formula, space group, functional, volume [Å³/atom], expt.
Ni2Al2O5, #12, r²SCAN+U, 9.3, -
Ca2Sc2CSb2, #139, r²SCAN+rVV10, 23.2, -
SrCr2O7, #137, DFT (r2SCAN), 14.9, volume = 14.85 Å³/atom (diffraction)
Li6YSb3, #166, r²SCAN+rVV10, 19.6, -
K2ReBr2Cl4, #139, r²SCAN+rVV10, 27.2, -
rhombohedral CrCl3, R-3, r²SCAN+U, 23.6, CrCl3 (P3212): volume = 22.60 Å³/atom (diffraction)
NaBaSb, #189, vdW-DF3-opt2, 34.5, -
NbVO3(OH), P21, r²SCAN+rVV10, 9.8, -
FePd2Te, #139, DFT (r2SCAN), 16.5, -
YNiPb, #62, DFT (r2SCAN), 21.1, -
β-B2O3, Cmc21, DFT (PBE), 7.7, B2O3 (P3121): volume = 9.05 Å³/atom (diffraction)
LiMg2AlTe4, #7, hybrid DFT (HSE06), 31.8, -
Ba3Mo2O5N2, #139, DFT (r2SCAN), 15.2, -
Cu2SiS3, #36, r²SCAN+rVV10, 17.2, -
FeOsO4, Pnc2, r²SCAN+U, 10.5, -
CaS2O7, #5, DFT (r2SCAN), 14.8, -